First-principles data

LAK run on L12 Mn3Ge in Pm-3m, under biaxial strain of +2% in the (001) plane, other dimensions fixed finished: electronic DOS in a window of about ±0.2 eV centered on the Fermi energy = 0.960 states/eV per atom, mean carrier speed at the Fermi energy = 3.792 10⁵ m/s, spin polarization near the Fermi level = -62.80 %, maximum atom-resolved spin moment = 3.988 μ_B; vs expt.: unstrained Mn3Ge (Pm-3m): ordered moment = 0.87 μB (powder, for Mn, saturation magnetisation per Mn)
hybrid DFT (HSE06) run on orthorhombic TiCuZnIn in Pmmm (remark: doubtful: it relaxed to a cell whose proportions differ from the given one's by over 8%) finished: calculated VBM–CBM gap = 0.00 eV